Calculated properties

Li6SiWO8 [P-42m] by DFT (r2SCAN) => hole mass (harmonic mean over directions) 4.257 m_e
Mn$_{2}$HfSnO$_{6}$ [R3, no. 146] by LDA+U => largest spin moment on one atom 4.534 μB
Rb2SnCl6 [Fm-3m], at 1 GPa by hybrid DFT (HSE06) => calculated smallest direct gap 3.725 eV; vs lab value: Rb2SnCl6 (Fm-3m) at ambient pressure: optical gap = 4.42 eV (powder, diffuse reflectance)
NaNbOH$_{3}$ [P$\bar{1}$, no. 2] by hybrid DFT (HSE06) => calculated band gap 0.00 eV